DFT results

Calculations on TaNb (space group Cmmm) (using the TaW cell parameters) with DFT-PBE yield a mean distance to the nearest neighbour of 2.789 Å and a mean distance from the Nb site to its 8 nearest neighbours of 2.807 Å.
With DFT-r2SCAN, we obtain for ZnS (space group P3m1) a volume of 20 Å³ per atom. Measurements on ZnS (16-layer polytype, P63mc) find a volume of 19.78 Å³/atom (diffraction).